DFT results

We ran PBE+D3(BJ) on 3R-MoS2 and found that its mean atomic volume is 17.2 Å3/atom. Measurements on MoS2 (R3m) find a volume of 17.73 Å³/atom (diffraction). We ran r2SCAN+D3(BJ) on La5Si3 [I4/mcm, tetragonal] and found that its average DOS within approximately ±0.4 eV of the Fermi level is 0.882 states/eV per atom.